Simulation summary

compound, symmetry, case, measured, method, remark, result
Cu₂HgSnSe₂Te₂, Fmm2, [010] axis strained uniaxially by -1%, -, SevenNet-0 (machine-learned potential), -, volume 28.4 Å³/atom
ZnS, P3m1, -, "ZnS (cubic, F-43m): band gap 3.8 eV (single crystal)", DFT (PBEsol), -, calculated band gap 2.12 eV
Na₂HgSiS₄, I4̄2m, at the lattice parameters of Na₂HgSiSe₄, -, HSE06 hybrid DFT, -, mean distance to the nearest neighbour 2.424 Å; mean distance from the S site to its first shell of neighbours 2.168 Å
Cu₇Ag, Fm3̄m, -, -, DFT (PBEsol), without LO-TO splitting, highest zone-center phonon 270 cm-1
Ni₅Sb, Cmmm, -, -, r2SCAN meta-GGA, -, lattice constant a 3.676 Å; lattice constant b 10.57 Å; lattice constant c 3.648 Å; density 9.726 g/cm³; mean distance to the nearest neighbour 2.496 Å; mean distance from Sb to its 12 nearest neighbours 2.585 Å
Pt₅AuIn₂, I4/mmm, -, -, r2SCAN+SOC, -, volume 16.4 Å³/atom
Nb₄B₂SnS, P6̄m2, -, -, PET-OMat-S (machine-learned potential), -, elastic constant C44 132.2 GPa; Poisson's ratio (Hill average) 0.238; longitudinal speed of sound in a polycrystal 6.317 km/s; transverse speed of sound in a polycrystal 3.702 km/s; elastic Debye temperature 489.7 K
VSn₂Se₆, R3̄, -, -, vdW-DF-cx, not the ground state; doubtful: it includes the strain energy of another functional's geometry, formation energy -0.46 eV/atom
Nb3Cu2, I4/mmm, -, -, HSE12s, -, density of states within about 0.2 eV of the Fermi level 0.451 states/eV per atom
V₂GeO, R3m, -, -, PBEsol+DMFT, -, largest lasting moment of a d shell in the paramagnet 0.448 μB; largest instantaneous moment of a d shell 1.848 μB; mass enhancement of the quasiparticles 1.419
Lu₄SnC₂Sb, P6̄m2, -, -, HSE12s, -, calculated band gap 0.00 eV
WRu₃, P6₃/mmc, at the lattice parameters of TaRu₃, -, r2SCAN meta-GGA, -, lowest optical phonon at the zone centre (negative if imaginary) 77.70 cm⁻¹
HfS3, P21/m, -, "HfS3 (monoclinic ZrSe3-type, P21/m): smallest direct gap 2.3 eV (nanostructure, UV-vis-NIR absorption)", DFT-LDA, -, calculated smallest direct gap 0.930 eV
Pd₃Al, I4/mmm, -, -, HSE06 hybrid DFT, -, density of states within about 0.2 eV of the Fermi level 0.293 states/eV per atom; mean Fermi velocity 8.448 10⁵ m/s
Co₂Al₃, P3̄m1, -, -, EAM (force field), -, shear modulus (Hill average) 23.09 GPa; Young's modulus (Hill average) 63.97 GPa; elastic constant C11 126.9 GPa; elastic constant C12 95.16 GPa; elastic constant C13 64.93 GPa; elastic constant C33 135.5 GPa
Mg₂Zn₂S₃Te, Amm2, under 3 GPa pressure, -, r2SCAN meta-GGA, -, lowest optical phonon at the zone centre (negative if imaginary) 48.09 cm⁻¹
Ga, Cmcm, -, -, r2SCAN+SOC, -, density of states within about 0.2 eV of the Fermi level 0.321 states/eV per atom; mean Fermi velocity 14.85 10⁵ m/s
ZnSiPSb, Cc, "(001) biaxial strain, ε = -0.75%", -, DFT (PBEsol), without LO-TO splitting, highest zone-center phonon 461 cm-1
BaHCl2, P2/m, -, -, r2SCAN meta-GGA, -, static dielectric constant 7.7
Ba₂Ra₄As₃I₃, P1̄, -, -, r2SCAN meta-GGA, -, highest zone-centre vibration of the computed cell 132.4 cm⁻¹; energy of mixing from Ra2AsI and Ba2AsI in the R-3m structure 2.655 meV/atom
TeO₃, P6₃22, -, -, DFT (PBEsol), without LO-TO splitting, highest zone-center phonon 759 cm-1
RbMgAgTe₂, I4̄m2, -, -, HSE06 hybrid DFT, -, electron effective mass 0.19 m_e
Li₂BaHfO₄, I4̄2m, -, -, DFT (PBEsol), -, hole mass (harmonic mean over directions) 1.375 m_e; shear modulus (Hill average) 29.10 GPa; Young's modulus (Hill average) 77.24 GPa; elastic constant C11 146.3 GPa; elastic constant C12 57.04 GPa
In₅As₃O₃, Pmm2, -, -, r2SCAN meta-GGA, -, calculated band gap 0.00 eV